In3P2As (C222, No. 21) | PET-MAD-S 1.6 (machine-learned potential) | bulk modulus: 61 GPa
Al4N2AsSb (P-42m, No. 111) | DFT-r2SCAN | bulk modulus: 107 GPa
SnMoS4 (Cmmm, No. 65) | PET-OMat-S (machine-learned potential) | bulk modulus: 76 GPa
cadmium selenide (F-43m, No. 216), on the lattice of CdS | Stillinger-Weber (force field) | bulk modulus: 72 GPa; vs experiment: unstrained CdSe (wurtzite, P63mc): bulk modulus 53 GPa